Task: estimate the r2SCAN result for NiVN (P3m1).
Answer: atomic volume 9.5 A^3/atom

Q: What does optB86b-vdW give for AcOBr (P4/nmm)?
A: The atomic volume is 23.0 A^3/atom.
In experiments on it, the volume is 22.62 Å³/atom (diffraction).

Q: What does r2SCAN give for Ru3BeSi2 (I4/mmm)?
A: The total magnetic moment per atom is 0.00 μB per atom.

Q: What does HSE06 give for Ac2MnPdO6 (Fm-3m)?
A: The largest local moment is 3.20 Bohr magnetons, the magnetisation μ_0M is 0.05 T and the energetic preference for ferromagnetism over the lowest-lying alternative ordering is -228 meV per magnetic atom.